Calculated properties

Within GGA-PBEsol, KYOS (Pmm2, orthorhombic) is found to have a calculated bandgap energy of 1.59 eV.
Within GGA-PBE, HfSi2O6 (C2, monoclinic) ((001) in-plane biaxial strain of +0.8%) is found to have a calculated bandgap energy of 5.01 eV.
Within HSE06@PBE, WMoS2Se2 (Pm, monoclinic) is found to have a calculated bandgap energy of 1.26 eV. When WMoS2Se2 (alloy, P63/mmc) is measured, the optical gap is 1.74 eV (nanostructure, UV-Vis absorbance).
RuRh (R-3m) was studied in GGA-PBEsol, where its calculated bandgap energy equals 0.00 eV.